1. SrTiO3 (STO) in P4mm: DFT-PBEsol volume 12 Å³/atom; vs experiment: SrTiO3 (Pm-3m): volume 11.85 Å³/atom (diffraction)
2. HfZr2TiO8 in Cmm2, (001) biaxial strain, ε = -1.5%: DFT-PBEsol volume 12 Å³/atom
3. SnSb2Te4 in R-3m, -1.2% uniaxial strain along [11-20]: rev-vdW-DF2 volume 33 Å³/atom; vs experiment: unstrained SnSb2Te4 (R-3m): volume 31.94 Å³/atom (diffraction)
4. CaTiS3 in P4mm: DFT-PBE volume 24 Å³/atom
5. Mg2Zn5O7 in Cm, (001) biaxial strain, ε = -2.4%: SevenNet-0 (machine-learned potential) volume 12 Å³/atom
6. HgZnSe2 in P3m1, (0001) biaxial strain, ε = +0.5%: DFT-r2SCAN volume 26 Å³/atom
7. YInN2 in P4/nmm, (001) biaxial strain, ε = +1.5%: DFT-PBE volume 14 Å³/atom
8. vacancy-ordered double perovskite cesium chloroplatinate: DFT-r2SCAN volume 30 Å³/atom; vs experiment: volume 29.41 Å³/atom (diffraction)
9. La2Au4AgSn in R-3m: DFT-PBE volume 24 Å³/atom
10. NaFeO2 in C2/m: r2SCAN+rVV10 (remark: doubtful) volume 10 Å³/atom; vs experiment: NaFeO2 (Pna21): volume 13.60 Å³/atom (diffraction)
11. K2WCl6 (potassium hexachlorotungstate(IV)) in Fm-3m: SevenNet-l3i5 (machine-learned potential) volume 28 Å³/atom
12. MgCd2ZnO4 in Pm, (100) biaxial strain, ε = +0.8%: MACE-MPA-0 (machine-learned potential) volume 14 Å³/atom
13. GeSi3 in P3m1, (10-10) biaxial strain, ε = -2%: DFT (LDA) volume 20 Å³/atom
14. NbTi3Si8 in Pmm2, uniaxial [100] strain of -2%: PET-OMat-S (machine-learned potential) volume 14 Å³/atom
15. PbH2 (lead dihydride) in Pnma: DFT-PBEsol volume 16 Å³/atom
16. CuGaSTe in Aem2: PET-MAD-S 1.6 (machine-learned potential) volume 23 Å³/atom